{"compound": "tetragonal Hf2SnSiO8", "space_group": "I-4m2", "system": "+2% biaxial strain in the (001) plane", "method": "SevenNet-l3i5 (machine-learned potential)", "average volume per atom [Å^3/atom]": 13}
{"compound": "rhombohedral Sn3SSe5", "space_group": "R3", "system": "-1.5% biaxial strain in the (0001) plane", "method": "PBE+D3(BJ)", "average volume per atom [Å^3/atom]": 25}
{"compound": "simple cubic germanium", "method": "r²SCAN", "average volume per atom [Å^3/atom]": 19, "expt.": "Ge (Fd-3m): volume = 22.64 Å³/atom (298 K, diffraction)"}
{"compound": "hcp Ru", "space_group": "P63/mmc", "method": "rev-vdW-DF2", "average volume per atom [Å^3/atom]": 14, "expt.": "volume = 13.55 Å³/atom (diffraction)"}